Simulation summary

Formula, Symmetry, System, Theory, Remark, Computed lowest direct band-gap energy E_dir [eV], lab value
ordered Cd0.75Zn0.25S0.75Se0.25, #160, -, PBEsol+D3, -, 1.265, -
ordered Sc0.8Al0.1In0.1N, #166, -, HSE06 hybrid DFT, -, 2.366, -
FePdAs2Se2, #4, P = 10 GPa, DFT (PBEsol), -, 0.593, -
LaH3O3, #173, -, DFT (PBE), doubtful, 3.639, -
Ba2ZrPbO6 (barium zirconium lead oxide), #225, "ε_biax = +2% in the (111) plane, all other strains zero", HSE06@PBE, -, 3.643, -
ordered Mo0.5W0.5S2, #187, -, DFT-LDA, -, 1.498, "Mo0.5W0.5S2 (alloy, 2H, P63/mmc): smallest direct gap 1.94 eV (80 K, reflectance spectroscopy)"
GaN (gallium nitride), #42, P = 1.5 GPa, HSE06 hybrid DFT, -, 2.776, "GaN (wurtzite, P63mc) at ambient pressure: band gap 3.44 eV (300 K)"
AlNbO4 (aluminum niobium oxide), #65, -, GW (G₀W₀@PBE), -, 2.910, -